LaCo2As2 [I4/mmm], on the lattice of LaPd2As2 | GGA-PBEsol | magnetic moment per atom 0.40 μB per atom; vs experiment: unstrained LaCo2As2 (I4/mmm): saturation moment per atom 0.2 μB (single crystal, 2 K, magnetization against field)